FeMn₂Si [Fm3̄m] / SevenNet-l3i5 (machine-learned potential) (remark: not the ground state) / formation energy -0.29 eV per atom
GaB₅N₃P₃ [P6̄m2] / PET-OMat-S (machine-learned potential) (remark: doubtful: it includes the strain energy of another functional's geometry) / formation energy 0.17 eV per atom
rock-salt VN [Fm3̄m], on the lattice of TiN / GGA-PBEsol (remark: doubtful: the cell's symmetry or starting geometry may have kept it from a lower structure) / elastic constant C44 124.2 GPa; vs lab value: VN (Fm-3m): C44 = 133 GPa (film, line-focus acoustic microscopy)
CaH2O2, sheet / rSCAN / ionization energy 5.30 eV